The neutral Si vacancy (V<sub>Si</sub>) in carborundum (P6<sub>3</sub>/mmc, hexagonal) (36-atom host supercell, Si-rich regime) was studied in PBE (remark: doubtful: it includes the strain energy of another functional's geometry), where its defect formation enthalpy ΔH<sub>f</sub> equals 2.1 eV. Within PBEsol, a (001) thin film of AuNiSn (thickness ~12 Å, Sb replacing the outermost Sn atoms) is found to have a mean distance to the closest neighbouring atom of 2.647 angstrom, an out-of-plane distance between the outermost atoms of 9.973 angstrom and a substituent–host NN distance in the slab of 2.735 angstrom. Within r2SCAN+D3(BJ), neutral antisite Hf on the Sn sublattice (Hf<sub>Sn</sub>) (next to 6 S) in HfSn<sub>2</sub>S<sub>5</sub>Se (P3m1, trigonal) (supercell of 36 atoms) is found to have a mean radial shift ⟨Δr⟩ of the defect's first neighbours (negative if inward) of -0.007 angstrom and a displacement d<sub>max</sub> of the most displaced host atom of 0.013 angstrom. The (110) surface plane of L21 Co<sub>2</sub>FeAl (8.0-Å-thick slab) was studied in PBEsol, where its average DOS within approximately ±0.2 eV of the Fermi level equals 0.711 states/eV per atom, its electron spin polarization in an energy window around E<sub>F</sub> equals -26.76 % and its maximum atom-resolved spin moment equals 2.697 μB. Within r2SCAN, a (10-10) thin film of AuCuSn<sub>2</sub> (thickness ~7 Å, In replacing the outermost Sn atoms) is found to have a WF of 3.9 eV. A neutral Pt-on-Ni antisite in PtNiAl2 (I4/mmm) (32-atom cell) was studied in LDA, where its average DOS within approximately ±0.4 eV of the Fermi level equals 0.390 states/eV per atom. The (001) surface plane of MgZn<sub>2</sub>O<sub>3</sub> (Immm, orthorhombic) (13.5-Å-thick slab) was studied in rigid-ion Morse (force field), where its surface energy per unit area equals 2.0 J m-2. Rb<sub>2</sub>PdHgI<sub>6</sub> (I4/mmm, tetragonal) was studied in PET-OMat-S (machine-learned potential), where its formation energy from the elements equals -0.9 eV atom⁻¹. Within EAM (force field), the (0001) surface plane of hcp copper (10.6-Å-thick slab) is found to have a surface energy per unit area of 1.8 J m-2. As measured, Cu (phase not stated) has a mean surface energy of 1.72 J/m² (at the melting point). A 2D slab of molybdenum(IV) telluride was studied in LDA, where its cell parameter a equals 3.455 angstrom and its out-of-plane distance between the outermost atoms equals 3.583 angstrom. The (11-20) surface of ScCuS2 (P3m1) (7.5 Å film) was studied in PBE, where its surface energy per unit area equals 0.5 J m-2. A N atom occupying an O lattice site (N<sub>O</sub>) (next to 1 Cu and 1 La) in SrLaCuO<sub>4</sub> (I4mm, tetragonal) (with 25% nitrogen) was studied in PBEsol, where its cell parameter a equals 3.848 angstrom, its length of lattice vector c equals 12.23 angstrom, its average distance from the dopant site to its 2 nearest neighbors equals 2.150 angstrom and its ΔV<sub>atom</sub>/V<sub>atom</sub> equals 0.311 %. Within r2SCAN, the neutral Cd vacancy (V<sub>Cd</sub>) (next to 4 Se) in ordered CdS<sub>0.2</sub>Se<sub>0.8</sub> (Imm2, orthorhombic) (supercell of 30 atoms) is found to have a mean radial shift ⟨Δr⟩ of the defect's first neighbours (negative if inward) of -0.197 angstrom and a displacement d<sub>max</sub> of the most displaced host atom of 0.233 angstrom. potassium metal (Im-3m, cubic) was studied in PET-MAD-S 1.6 (machine-learned potential), where its volume per atom equals 75 Å³ per atom. Experiment gives it a volume of 72.23 Å³/atom (78 K, diffraction). Within PBE+D3(BJ), ordered GaSe<sub>0.5</sub>S<sub>0.5</sub> (R3m, rhombohedral) is found to have a formation energy from the elements of -0.6 eV atom⁻¹. Within revTPSS, a Hg atom occupying an In lattice site (Hg<sub>In</sub>) in InAlPAs (R3m, rhombohedral) (substitution level 1/7) (remark: doubtful: it includes the strain energy of another functional's geometry) is found to have a substitutional energy of 1.6 eV. The (11-20) surface plane of barium sulphide (P6<sub>3</sub>/mmc, hexagonal) (4.4-Å-thick slab) was studied in HSE06@PBE, where its ionization potential (IP) equals 5.3 eV. As measured, BaS (cubic, Fm-3m) has an ionisation energy of 4.9 eV (298 K, photoelectric threshold). A 2D slab of SnSb<sub>2</sub>Te<sub>4</sub> (R-3m, rhombohedral) (2 layers thick) was studied in rVV10, where its electron affinity χ equals 4.5 eV. Within PBEsol, the (010) surface plane of NaMnH<sub>4</sub> (Cmmm, orthorhombic) (13.5-Å-thick slab) is found to have a surface energy per unit area of 0.1 J m-2. Within PBEsol, the (11-20) surface of Sc2InAlN4 (R-3m) (7.9 Å film) is found to have a computed direct band gap of 0.757 eV. The neutral Si vacancy (V<sub>Si</sub>) (site 1 of 7) in ordered Ge<sub>0.3</sub>Si<sub>0.7</sub> (Cm, monoclinic) (30-atom host supercell, Si-rich regime) was studied in SevenNet-l3i5 (machine-learned potential), where its defect formation enthalpy ΔH<sub>f</sub> equals 2.5 eV. Y substituting for Sr in SrTiO3 (Pm) (1 in 6) was studied in PBE, where its cell parameter a equals 3.947 angstrom, its b-axis length equals 3.895 angstrom, its length of lattice vector c equals 3.978 angstrom, its average distance from the dopant site to its 12 nearest neighbors equals 2.705 angstrom and its ΔV<sub>atom</sub>/V<sub>atom</sub> equals -0.708 %. ordered GaTe<sub>0.5</sub>Se<sub>0.5</sub> (R3m, rhombohedral) was studied in rVV10, where its volume per atom equals 29 Å³ per atom. The (11-20) surface plane of Pb<sub>3</sub>Ge<sub>2</sub>Si (P3m1, trigonal) (9.0-Å-thick slab) was studied in PBE, where its WF equals 4.2 eV.